{"formula": "ScAlN2", "sg": "P3m1", "xc": "DFT (PBEsol)", "remark": "without LO-TO splitting", "top optical phonon [cm-1]": 662}
{"formula": "InGaZnO4", "sg": "R3m", "xc": "PBEsol+D3(BJ)", "remark": "without LO-TO splitting", "top optical phonon [cm-1]": 641}
{"formula": "B1 InAs", "xc": "DFT (PBEsol)", "remark": "without LO-TO splitting", "top optical phonon [cm-1]": 122, "measured": "InAs (zinc blende, F-43m): highest zone-centre phonon = 217.3 cm⁻¹ (300 K, Raman)"}
{"formula": "TiTa2N3", "sg": "I4/mmm, tetragonal", "xc": "DFT (PBEsol)", "remark": "without LO-TO splitting", "top optical phonon [cm-1]": 647}
{"formula": "SbTaO4", "sg": "Cmmm", "xc": "DFT (PBEsol)", "remark": "without LO-TO splitting", "top optical phonon [cm-1]": 719}
{"formula": "MnFe4Co3", "sg": "Pm", "xc": "PET-OMat-S (machine-learned potential)", "remark": "without LO-TO splitting", "top optical phonon [cm-1]": 309}
{"formula": "ordered Sn0.5Ge0.5S", "sg": "Pmc21, orthorhombic", "xc": "rev-vdW-DF2", "remark": "without LO-TO splitting", "top optical phonon [cm-1]": 302}
{"formula": "Ga5AlSb6", "sg": "Pm, monoclinic", "xc": "PET-OMat-S (machine-learned potential)", "remark": "without LO-TO splitting", "top optical phonon [cm-1]": 310}
{"formula": "zinc-blende GaP", "xc": "GFN1-xTB (tight binding)", "remark": "without LO-TO splitting", "top optical phonon [cm-1]": 300, "measured": "highest zone-centre phonon = 367.3 cm⁻¹ (zinc blende, 300 K, Raman scattering)"}
{"formula": "AgCuCl2", "sg": "P3m1, trigonal", "case": "under 2 GPa pressure", "xc": "PBE+D4", "remark": "without LO-TO splitting", "top optical phonon [cm-1]": 293}
{"formula": "In5Al2GaS8", "sg": "C2", "xc": "PET-OMat-S (machine-learned potential)", "remark": "without LO-TO splitting", "top optical phonon [cm-1]": 428}
{"formula": "SnGeO4", "sg": "P-421m", "xc": "DFT (PBEsol)", "remark": "without LO-TO splitting", "top optical phonon [cm-1]": 781}
{"formula": "HgSc2S4", "sg": "P-42m, tetragonal", "xc": "DFT (PBE)", "remark": "without LO-TO splitting", "top optical phonon [cm-1]": 334}
{"formula": "ScBN2", "sg": "P-3m1, trigonal", "xc": "rVV10", "remark": "without LO-TO splitting", "top optical phonon [cm-1]": 887}
{"formula": "ordered Si0.5Ge0.5", "sg": "Ama2, orthorhombic", "case": "+1% axial strain in the [010] direction", "xc": "MACE-MPA-0 (machine-learned potential)", "remark": "without LO-TO splitting", "top optical phonon [cm-1]": 394, "measured": "Si0.5Ge0.5 (diamond-type random alloy, Fd-3m): highest zone-centre phonon = 490 cm⁻¹ (film, 300 K, Raman scattering)"}
{"formula": "LaGa2", "sg": "P6/mmm, hexagonal", "xc": "DFT-LDA", "remark": "without LO-TO splitting", "top optical phonon [cm-1]": 254}
{"formula": "cubic LuH2", "xc": "DFT (PBEsol)", "remark": "without LO-TO splitting", "top optical phonon [cm-1]": 1200, "measured": "highest zone-centre phonon = 1200 cm⁻¹ (powder, Raman spectroscopy)"}
{"formula": "cubic PbHfO3", "xc": "PET-MAD-S 1.6 (machine-learned potential)", "remark": "without LO-TO splitting", "top optical phonon [cm-1]": 573}
{"formula": "LaAs", "sg": "Fm-3m, cubic", "case": "cell parameters taken from LaP", "xc": "revPBE", "remark": "without LO-TO splitting", "top optical phonon [cm-1]": 148}
{"formula": "2H-WSe2", "case": "(0001) biaxial strain, ε = -2%", "xc": "optB88-vdW", "remark": "without LO-TO splitting", "top optical phonon [cm-1]": 300, "measured": "unstrained WSe2 (P63/mmc): highest zone-centre phonon = 310 cm⁻¹ (resonant Raman scattering)"}
{"formula": "ScNbO4", "sg": "P-4m2, tetragonal", "xc": "MACE-MPA-0 (machine-learned potential)", "remark": "without LO-TO splitting", "top optical phonon [cm-1]": 613}
{"formula": "CdHgSSe", "sg": "R3m, rhombohedral", "case": "-1.5% uniaxial deformation along [0001], cell otherwise fixed", "xc": "DFT (r2SCAN)", "remark": "without LO-TO splitting", "top optical phonon [cm-1]": 263}
{"formula": "LiTi3S6", "sg": "P-3m1, trigonal", "xc": "GFN1-xTB (tight binding)", "remark": "doubtful: it relaxed to a cell whose proportions differ from the given one's by over 8%; without LO-TO splitting", "top optical phonon [cm-1]": 421}
{"formula": "CdZn4S5", "sg": "I-4m2", "xc": "DFT-LDA", "remark": "without LO-TO splitting", "top optical phonon [cm-1]": 342}